compound  space group  system  functional  remark  result  observed
cubic Pt3Ag  #221  -  RPBE  doubtful  density of states within about 0.2 eV of the Fermi level 0.882 states/eV per atom  -
orthorhombic Zr2NbRu3Si3  #38  -  revTPSS  -  density of states within about 0.2 eV of the Fermi level 0.594 states/eV per atom  -
InPbTe  R-3m  at 4.5 GPa  rev-vdW-DF2  -  density of states within about 0.2 eV of the Fermi level 0.226 states/eV per atom  -
WN  P63mc  -  revPBE  -  density of states within about 0.2 eV of the Fermi level 0.692 states/eV per atom; mean Fermi velocity 3.867 10⁵ m/s  -
body-centered cubic K  -  -  DFT-LDA  -  density of states within about 0.2 eV of the Fermi level 0.658 states/eV per atom; mean Fermi velocity 8.741 10⁵ m/s; shear modulus (Hill average) 2.95 GPa; Young's modulus (Hill average) 7.83 GPa; elastic constant C11 10.04 GPa; elastic constant C12 6.39 GPa  shear modulus = 1.3 GPa (bcc), Young's modulus = 3.52 GPa, C11 = 3.715 GPa (single crystal), C12 = 3.14 GPa (cubic, single crystal, 295 K)
Zr2Ti3N5  R-3m  at 6 GPa  r2SCAN meta-GGA  -  density of states within about 0.2 eV of the Fermi level 0.372 states/eV per atom  -
CuInSn  I4mm  at 1 GPa  r2SCAN meta-GGA  doubtful  density of states within about 0.2 eV of the Fermi level 0.456 states/eV per atom; mean Fermi velocity 9.796 10⁵ m/s  -
B2 CoGa  #221  -1.5% biaxial strain parallel to (001)  LAK  -  density of states within about 0.2 eV of the Fermi level 0.555 states/eV per atom; mean Fermi velocity 2.594 10⁵ m/s; energy relative to the unstrained cell 3.091 meV/atom; mean in-plane stress, positive in tension -2.880 GPa  -
monoclinic Ti2HfMoC4  #10  -  DFT (PBEsol)  -  density of states within about 0.2 eV of the Fermi level 0.384 states/eV per atom  -
hexagonal WMoP2I2  #187  -  rev-vdW-DF2  -  density of states within about 0.2 eV of the Fermi level 0.672 states/eV per atom  -
cubic Sr2RuSnO6  #225  -  DFT (PBEsol)  -  density of states within about 0.2 eV of the Fermi level 0.435 states/eV per atom; spin polarisation near the Fermi level -90.16 %; largest spin moment on one atom 1.383 μB  -
trigonal AgIn  #164  -  TPSS  doubtful: the k-mesh, or the interpolation on it, may be too coarse  density of states within about 0.2 eV of the Fermi level 0.287 states/eV per atom; mean Fermi velocity 10.12 10⁵ m/s  -
orthorhombic Co2Ni5  #71  +2% uniaxial strain parallel to [100]  DFT (PBEsol)  -  density of states within about 0.2 eV of the Fermi level 1.303 states/eV per atom; spin polarisation near the Fermi level -75.09 %; largest spin moment on one atom 1.646 μB; energy relative to the unstrained cell 3.621 meV/atom; uniaxial stress, positive in tension 5.388 GPa  -
rhombohedral CuCdSn2O6  #146  -  DFT (PBEsol)  -  density of states within about 0.2 eV of the Fermi level 0.343 states/eV per atom; spin polarisation near the Fermi level -99.76 %; largest spin moment on one atom 0.620 μB  -
hexagonal TaNb2N3  #187  -  DFT-LDA  doubtful  density of states within about 0.2 eV of the Fermi level 0.092 states/eV per atom  -
CsCl-type MgAg  -  external pressure of 12 GPa  DFT (PBEsol)  -  density of states within about 0.2 eV of the Fermi level 0.262 states/eV per atom; mean Fermi velocity 13.14 10⁵ m/s; melting point 1714 K  MgAg (Pm-3m) at ambient pressure: melting point = 1093 K
orthorhombic VSnS4  #65  -  DFT (PBEsol)  -  density of states within about 0.2 eV of the Fermi level 0.394 states/eV per atom; spin polarisation near the Fermi level 64.11 %; largest spin moment on one atom 1.099 μB  -
WMo  Ama2  -  SCAN  -  density of states within about 0.2 eV of the Fermi level 0.409 states/eV per atom  -
orthorhombic Cu4Ag2GaSn  #38  -1% biaxial strain parallel to (010)  WC  -  density of states within about 0.2 eV of the Fermi level 0.263 states/eV per atom  -
monoclinic Ta4Nb2N3  #12  -  LDA (VWN)  -  density of states within about 0.2 eV of the Fermi level 0.367 states/eV per atom  -
rock-salt ScSe  #225  -  r2SCAN meta-GGA  -  density of states within about 0.2 eV of the Fermi level 0.606 states/eV per atom; mean Fermi velocity 6.619 10⁵ m/s  -
orthorhombic Nb3MoN4  #25  +1.5% uniaxial strain parallel to [010]  r2SCAN meta-GGA  -  density of states within about 0.2 eV of the Fermi level 0.274 states/eV per atom; energy relative to the unstrained cell 5.219 meV/atom; uniaxial stress, positive in tension 10.43 GPa  -
tetragonal WTcO6  #123  -  optB88-vdW  -  density of states within about 0.2 eV of the Fermi level 0.200 states/eV per atom  -
hexagonal SnMoSe4  #187  -  PBE+D3(BJ)  -  density of states within about 0.2 eV of the Fermi level 0.298 states/eV per atom  -
body-centered cubic Mo  -  external pressure of 1.5 GPa  DFT (PBEsol)  -  density of states within about 0.2 eV of the Fermi level 0.616 states/eV per atom; mean Fermi velocity 8.051 10⁵ m/s  -
cubic Y3ScAu4  #229  -  DFT (PBE)  -  density of states within about 0.2 eV of the Fermi level 0.642 states/eV per atom; shear modulus (Hill average) 28.55 GPa; Young's modulus (Hill average) 77.39 GPa; elastic constant C11 116.2 GPa; elastic constant C12 75.66 GPa; elastic constant C44 35.95 GPa  -
tetragonal Pb2SnNbO6  #123  external pressure of 12 GPa  revPBE  -  density of states within about 0.2 eV of the Fermi level 0.502 states/eV per atom  -
rhombohedral VWCN  #160  +2% uniaxial strain parallel to [0001]  r2SCAN meta-GGA  -  density of states within about 0.2 eV of the Fermi level 0.409 states/eV per atom; mean Fermi velocity 4.751 10⁵ m/s; energy relative to the unstrained cell 4.167 meV/atom; uniaxial stress, positive in tension 6.890 GPa  -
tetragonal WReO6  #123  +2% uniaxial strain parallel to [001]  DFT (PBEsol)  -  density of states within about 0.2 eV of the Fermi level 0.172 states/eV per atom; energy relative to the unstrained cell 9.712 meV/atom; uniaxial stress, positive in tension 11.63 GPa  -
LuYNi2In  Amm2  +1% biaxial strain in the (100) plane  DFT (PBEsol)  -  density of states within about 0.2 eV of the Fermi level 0.543 states/eV per atom; energy relative to the unstrained cell 1.781 meV/atom; mean in-plane stress, positive in tension 1.460 GPa  -
NaCl-type ScP  -  -  DFT-LDA  -  density of states within about 0.2 eV of the Fermi level 0.131 states/eV per atom  -
Nb2Ta3  I4/mmm  on the lattice of Nb2W3  LAK  -  density of states within about 0.2 eV of the Fermi level 1.175 states/eV per atom  -